First-principles data

Compound	Symmetry	Functional	Heat of formation [eV/atom]	measured
PaSbO5	Cmce	r2SCAN meta-GGA	-2.6	-
Y3Fe5O12 (yttrium iron garnet)	No. 230	r2SCAN meta-GGA	-2.5	formation enthalpy = -2.58 eV/atom (cubic garnet, powder, 298 K, oxide melt drop solution calorimetry)
CoNi8Sn2S2	I-4m2	r2SCAN meta-GGA	-0.2	-
Pr2MgIr2	No. 71	r2SCAN meta-GGA	-0.7	-